Computed values

LDA gives rhombohedral AlCdInO4 (R3m) a CBM effective mass of 0.24 m₀.
LDA gives rhombohedral SnZnO2 (R-3m) (at a pressure of 12 GPa) a N(E) within ~0.2 eV of EF of 0.132 states/eV per atom.
PET-OMAD-S+D3(BJ) (machine-learned potential) gives orthorhombic ordered Zr0.5Ti0.5NCl (Pmm2) a heat of formation of -1.8 eV atom⁻¹.
PBE predicts that orthorhombic Tm3Nd2Co2In4 (Pbam) has a cell parameter a of 7.994 angstrom, a lattice parameter b of 17.93 angstrom and a lattice constant c of 3.640 angstrom.
PW91 predicts that GaAlNP (Pmm2) has a theoretical Eg of 0.0 eV.
SevenNet-l3i5 (machine-learned potential) predicts that Ni6GeSi5 (Pmm2) (remark: doubtful: it relaxed to a cell whose proportions differ from the given one's by over 8%) has a volume of 12 Å^3/atom.
PBE+D4 predicts that BN (F-43m) (+1.5% uniaxial strain along [111]) (remark: without LO-TO splitting) has a highest optical phonon frequency at Γ of 1045 1/cm. Measurements on unstrained BN (zinc blende, F-43m) find a highest zone-centre phonon of 1055 cm⁻¹ (UV Raman).
revPBE predicts that cubic NiS (Fm-3m) ((001) biaxial strain, ε = +0.5%) has a density of states at the Fermi energy of 0.740 states/eV per atom, an average Fermi velocity of 6.299 10⁵ m/s, an energy relative to the unstrained structure of 0.573 meV per atom and a mean in-plane stress σ∥ (positive = tensile) of 1.073 GPa.